Computed values

Crystal & Space group & Case & Theory & Remark & Result & measured \\
\hline
Pd$_8$VTi & P4/m & - & MACE-MPA-0 (machine-learned potential) & - & volume 15 Å3/atom & - \\
HgCdSSe & R3m & - & r2SCAN+SOC & - & ΔE$_f$ -0.5 eV atom⁻¹ & - \\
chalcostibite CuSbS$_2$ & - & - & GGA-PBEsol & - & lowest zone-center optical phonon frequency (negative if imaginary) 30.75 cm⁻¹ & - \\
PtZrBa & P4/nmm & - & BLYP & - & ΔE$_f$ -0.9 eV atom⁻¹ & - \\
Co$_5$SbTe$_2$ & I4/mmm & - & r2SCAN+rVV10 & - & computed band gap 0.0 eV & - \\
GaAlS$_2$Te & Cc & - & MS1 & - & volume 26 Å3/atom & - \\
YMg$_2$Si$_2$ & P4/mmm & -1.6% biaxial strain in the (001) plane & r²SCAN & - & DOS within ~0.2 eV of E$_F$ 0.326 states/eV per atom; E$_{strained}$ − E$_{unstrained}$ 5.691 meV/atom; average of the two in-plane principal stresses (tension taken as positive) -2.874 GPa & - \\
trigonal VMoSSe3 & #156 & - & PBEsol+SOC & - & magnetic moment per atom 0.1 Bohr magnetons per atom & - \\
Ag$_4$Au$_3$ & Immm & +2.4% uniaxial strain along [010] & EAM (force field) & without LO-TO splitting & highest-frequency Γ mode without LO–TO splitting 165 cm⁻¹ & - \\
GaAlN2 & P3m1 & +2.4% biaxial strain in the (10-10) plane, other dimensions held & GGA-PBEsol & - & computed band gap 2.4 eV & - \\
Co$_3$Ni$_2$ & I4/mmm & - & MS1 & - & magnetic moment per atom 1.4 Bohr magnetons per atom & Co0.6Ni0.4 (alloy, Fm-3m): saturation moment per atom 1.33 μB \\
2H delafossite AlCuO$_2$ & - & -3% uniaxial strain along [1-100] & r²SCAN & - & strain averaged over the two transverse directions 0.542 % & - \\
Sr2Ag3In & Cm & on the lattice of Ba2Ag3In & r2SCAN+D3(BJ) & - & DOS within ~0.2 eV of E$_F$ 0.554 states/eV per atom & - \\
Bi$_2$CaO$_6$ & P-31m & - & r²SCAN & - & computed band gap 1.6 eV & - \\
Ga$_2$Te$_5$ & I4/m & +2.4% shear strain between [001] and [110] & DD-PBE0+SOC & - & computed band gap 1.3 eV & Ga2Te5 (I4/m): smallest direct gap 1.36 eV (film, optical absorption corrected for scattering) \\
Zn5SSe4 & I4/mmm & - & HSE & - & computed band gap 0.0 eV & ZnS0.2Se0.8 (P63mc): band gap 2.84 eV (nanostructure, UV-vis absorption edge) \\